With DFT-PBE, we obtain for a (0001) film of Re3Ni (about 9 Å thick) a density of states within about 0.2 eV of the Fermi level of 0.622 states/eV per atom.
Calculations on Si-site Sb (SbSi) in 3C-silicon carbide [F-43m] (substitution level 1/27) with DFT-PBE yield a calculated widest gap near the Fermi level of 1.344 eV and a calculated gap between filled and empty levels of 0.000 eV. Measurements on undoped SiC (3C, F-43m) find a band gap of 2.2 eV (bulk).
With DFT (r2SCAN), we obtain for cubic tellurium(111) [Pm-3m] (thickness t = 10.9 Å) (remark: doubtful: it includes the strain energy of another functional's geometry) a surface energy of 0.18 J/m2.
With DFT (LDA), we obtain for S-site Cl (ClS) (site 3 of 3) in trigonal ordered MoS1.5Se0.5 [P3m1] (substitution level 1/12) a calculated widest gap near the Fermi level of 0.300 eV and a calculated gap between filled and empty levels of 0.000 eV. In the lab, MoS1.5Se0.5 (alloy, P63/mmc) shows an optical gap of 1.79 eV (1 layer, photoluminescence).
Calculations on the (001) surface of ZrPtSi [Pnma] (18.8 Å film) with PW91 yield a work function of 3.93 eV.
Calculations on a neutral Sc-site vacancy (VSc) in cubic Sc2ZnAl [Fm-3m] (calculated in a cell of 32 atoms) with DFT-PBEsol yield a density of states within about 0.4 eV of the Fermi level of 0.686 states/eV per atom.
With DFT (r2SCAN), we obtain for a film with its surfaces parallel to the (110) planes of ScNbGa2 (about 8 Å thick, with tantalum in place of the outermost niobium) a work function of 3.80 eV.
With r2SCAN+rVV10, we obtain for orthorhombic NbWMo2(010) [Cmm2] (thickness t = 4.5 Å) a work function of 4.60 eV.